Simulation summary

LDA gives hexagonal Fe3GaSi2 (P6/mmm) a mean atomic volume of 12.7 A^3/atom. r2SCAN+SOC gives the V_Al⁰ defect (site 3 of 3) in tetragonal Al3Cu2Ga (P-4m2) (48-atom supercell) a density of electronic states g(E) within roughly 0.4 eV on either side of the Fermi level of 0.322 states/eV per atom. HSE06 predicts that orthorhombic Ba4NiO8Sb (Cmmm) has a calculated electronic gap between occupied and empty levels of 1.592 eV and a max. atomic spin moment m_s of 1.136 μB. PBEsol gives the N_O defect (2-fold site) in orthorhombic Li2O4S (Cmcm) (1 of 24 replaced) an energy of substitution of 5.01 eV. PBEsol predicts that the In_La⁰ defect in orthorhombic InLaPo2 (Amm2) (relative to the pure elements, supercell of 24 atoms) has a formation enthalpy of 3.59 eV. r2SCAN+D3(BJ) predicts that an isolated sheet of monoclinic MoReS4 (Pm) (1-layer) has an average nearest-neighbor distance ⟨d_NN⟩ of 2.372 angstrom, an out-of-plane distance between the outermost atoms of 3.208 angstrom, a unit cell dimension a of 3.099 angstrom and a cell length b of 11.34 angstrom. OFR2 gives the V_W⁰ defect in cubic AgW3 (Pm-3m) (W-rich case, periodic cell with 32 atoms) (remark: doubtful: it includes the strain energy of another functional's geometry) a formation enthalpy of 2.35 eV. MACE-MPA-0 (machine-learned potential) gives SnCdSSe (Pmmn) a mean atomic volume of 24.4 A^3/atom. r2SCAN predicts that monoclinic Ba3H4S2Sr (Cm) has an average nearest-neighbor distance around Ba (CN = 4) of 2.737 angstrom and an average nearest-neighbor distance around Sr (CN = 4) of 2.631 angstrom. r2SCAN+D3(BJ) predicts that a neutral Ca vacancy in Ca2CdI6 (C2/m) (27-atom cell) has a net μ_spin per cell of 2 μB and a max. atomic spin moment m_s of 0.361 μB. r2SCAN predicts that the Al_Fe⁰ defect in rhombohedral AlBi2FeO6 (R-3) (40-atom supercell) (remark: not the ground state) has an average outward relaxation of the first-neighbor shell around the defect of -0.147 angstrom and a maximum host-atom displacement of 0.478 angstrom. PBEsol predicts that the (010) face of monoclinic Cu2In2MgS5 (Cm) (5.9 Å thick layer) has a vacuum work function of 4.72 eV. HISS predicts that the Br_F defect (site 1 of 2) in tetragonal CdF6Fr2K (I4/m) (1 of 18 replaced) (remark: doubtful: the average over energy may be far from the value at the Fermi level itself, and can even change the other way) has a density of electronic states g(E) within roughly 0.4 eV on either side of the Fermi level of 0.482 states/eV per atom. r2SCAN gives a neutral Ta-on-Ru antisite (14-fold site) in TaRu3Si2 (P4/mmm) (24-atom cell, from the pure elements) a formation enthalpy of 1.92 eV. r2SCANh gives KAuTe (P63/mmc) a calculated electronic gap between occupied and empty levels of 0.000 eV. r2SCAN gives the S_Se defect in rhombohedral Pd3Se2 (R3) (1 of 14 replaced) an energy of substitution of 0.09 eV. HSE06 predicts that the (100) face of tetragonal Co2IrRh (I-4m2) (3.6 Å thick layer) has a density of electronic states g(E) within roughly 0.2 eV on either side of the Fermi level of 0.440 states/eV per atom, an electron spin polarization in an energy window around E_F of -50.28 % and a max. atomic spin moment m_s of 2.314 μB. r2SCAN gives the Ta_Zn defect in chalcopyrite As2GeZn (I-42d) (1 of 8 replaced) (remark: doubtful: the moment doesn't fit the electron count, so bands are partly filled on this k-mesh) a net μ_spin per cell of 1.594 μB and a max. atomic spin moment m_s of 0.814 μB. HSE06 predicts that the (101) surface of Y3CuZn2 (P4/mmm) (9.9 Å film) (remark: doubtful: it includes the strain energy of another functional's geometry) has an E_surf of 1.35 J/m^2. PBEsol gives the Zn_Ga defect in tetragonal Al2GaZr (I4/mmm) (1 of 9 replaced) (remark: doubtful) an energy of substitution of 0.75 eV. r2SCAN predicts that the V_Pd⁰ defect (4-fold site) in orthorhombic CuO6Pd3 (Cmmm) (30-atom supercell) has an average outward relaxation of the first-neighbor shell around the defect of -0.052 angstrom and a maximum host-atom displacement of 0.128 angstrom. PET-MAD-S 1.6 (machine-learned potential) gives tetragonal NbRu2V (P4/mmm) a formation energy of -0.30 eV atom⁻¹. r2SCAN predicts that P substituting for N in Zr2InN (P63/mmc) (25% P) has a density of electronic states g(E) within roughly 0.4 eV on either side of the Fermi level of 0.414 states/eV per atom. HSEsol+SOC predicts that the (100) face of orthorhombic IrLa3 (Pnma) (3.7 Å thick layer) has a calculated bandgap energy of 0.00 eV. LDA predicts that D019 Co3Ti (P63/mmc) has a net magnetic moment μ of 0.00 μ_B/atom. PBEsol+DMFT gives rhombohedral Ni5Pt3 (R3m) a largest long-lived d-shell local moment in the paramagnetic state of 0.472 μB and a largest instantaneous d-shell moment m_inst of 1.065 μB. LDA predicts that the V_Li⁰ defect in rhombohedral IrKLi6O6 (R-3m) (relative to the pure elements, supercell of 28 atoms) has a formation enthalpy of 2.95 eV. HISS predicts that an isolated sheet of monoclinic SeSn (P21/m) (1-layer) (remark: doubtful: the cells may differ in a second way, such as a distortion that only some of them made, so their differences needn't come from the stated change) has a calculated bandgap energy of 1.58 eV. As measured, SeSn (alpha phase monolayer, staggered black-phosphorus type, Pnma) has a band gap of 2.12 eV (monolayer, film, 4.2 K, scanning tunneling spectroscopy). PBEsol gives the V_Ru⁰ defect in rhombohedral PtRu (R-3m) (32-atom supercell) a density of electronic states g(E) within roughly 0.4 eV on either side of the Fermi level of 1.275 states/eV per atom. PBEsol+DMFT gives the O_N defect in tetragonal LaNRh2Si2 (I4/mmm) (1 of 5 replaced) a largest long-lived d-shell local moment in the paramagnetic state of 0.032 μB and a largest instantaneous d-shell moment m_inst of 1.159 μB. HSE06 gives monoclinic Ag6CsRbS2Te2 (Cm) a calculated bandgap energy of 2.64 eV. PBEsol gives the (001) face of monoclinic Br4Cl2HfIn2 (C2/m) (17.9 Å thick layer) an ionization potential of 6.20 eV.